First-principles data

θ-aluminum fluoride | DFT (r2SCAN) | atomic volume: 12 A^3/atom [measured: volume 11.63 Å³/atom (diffraction)]